Simulation summary

When MgZn2O3 (alloy, P63mc) is measured, the band gap is 3.99 eV (film, optical transmission). r²SCANh gives MgZn2O3 (magnesium zinc oxide) (space group P3m1, No. 156) (under biaxial strain of +2% in the (0001) plane) a calculated band gap of 2.60 eV.
HISS predicts that intermetallic MoAl2Cu (space group Pmmm, No. 47) (in the MoPt2Cu lattice) has a calculated band gap of 0.00 eV.